Formula	Symmetry	Case	experiment	Functional	Remark	Calculated smallest direct gap [eV]
CsLiH4SO5	Cm	-	-	PBE0@PBE	-	6.986
C1 Mg2 Na2 S1	P4mm, #99	-1.5% (001) biaxial strain	-	DFT-PBEsol	-	0.906
α-quartz germania	P3221, #154	+3% (0001) biaxial strain	unstrained GeO2 (hexagonal, quartz type, P3121): band gap = 6.6 eV	LAK	-	3.950
S3 Te1 W2	P3m1, #156	uniaxial strain ∥ [1-100]: +1%, transverse dimensions constant	-	rev-vdW-DF2	-	0.947
Al1 Ga3 In2 N6	P31m, #157	under uniaxial strain of -3% in the [1-100] direction	-	HSE06@PBE	-	2.317
ScAl2BN4	P3m1	-	-	DFT-PBE	-	2.364
InP (indium(III) phosphide)	-	-	band gap = 1.34 eV (zincblende, 300 K, direct)	GW (G₀W₀@LDA)	-	0.992
Al1 As1 B1 N1	P-6m2, #187	-	-	PBE0@PBE	-	1.557
HfZrO4	P21/c	-	-	PBE0@PBE	-	6.460
F2 H1 Na1 Zn1	Pmmm, #47	under 5 GPa pressure	-	GW (G₀W₀@PBE)	-	6.806
Ge1 Hg1 Se2	Pmn21, #31	+2.4% (001) biaxial strain	-	hybrid DFT (HSE06)	-	1.035
La2 O6 W1	P212121, #19	-	-	PBE0@PBE	-	5.890
As2 Ga1 In1	P3m1, #156	under 6 GPa pressure	Ga0.5In0.5As (alloy, F-43m): band gap = 0.72 eV (polycrystal, 300 K, direct, n = 5e16 to 2.5e18 cm-3, photoconductivity)	revTPSS	-	0.146
LaLuO3 (lanthanum lutetium oxide)	P3m1, #156	constrained to the YLuO3 lattice	LaLuO3 (Pnma): optical gap = 5.6 eV (at an unstated temperature, on a single crystal)	DFT-PBE	-	4.310
SiO2	Fd-3m	-	SiO2 (P42/mnm): optical gap = 8.75 eV (single crystal, 290 K, optical absorption threshold)	HSE06@PBE	-	7.183
Fe1 H6 Sr2	Fm-3m, #225	-	-	DFT-PBE	-	1.307
SrGeCO	P3m1	-	-	hybrid DFT (HSE06)	-	2.351
Ag1 Bi1 Hg1 S3	Cc, #9	-	-	mBJ	-	1.898
Br1 Cl1 Cs2	P4/mmm, #123	-	-	DFT-PBEsol	-	4.275
BiTe (bismuth monotelluride)	P-3m1, #164	-	-	vdW-DF2	doubtful: the gap is so narrow that the bands may be crossed or inverted	0.018
Al1 Ga1 N2	Pmmn, #59	-	-	DFT-PBE	-	2.411
Hf1 O8 Zr3	Amm2, #38	-3% (001) biaxial strain	-	HSE06@PBE	-	6.487
Ge1 Mg1 O6 Si1 Zn1	R3, #146	under uniaxial strain of -0.5% in the [0001] direction	-	DFT-PBE	-	3.458
As1 Cl1 O4 Y4	P2/m, #10	-	-	DFT-PBE	-	1.243
Pb5 S1 Se2 Te2	Imm2, #44	-	-	HSEsol	-	0.627
Cr2 Si6 W1	C222, #21	+2% (001) biaxial strain	-	DFT-PBE	-	0.320
Ga3 In5 Se8	C2, #5	-	-	SCAN	-	0.960
In4 S1 Se3	P3m1, #156	-	-	r2SCAN+rVV10	-	0.914
Ge1 O4 Sn1	Pmn21, #31	-1% (010) biaxial strain	-	DFT-PBE	-	0.821
Si3Ge3N8	R3	-	-	DFT-PBE	-	2.910
Al1 Ga3 In2 Sb6	P3m1, #156	-	-	r2SCANh	-	0.431
Al2 La1 Lu1 O6	I-42m, #121	-	-	HSE06@PBE	-	5.621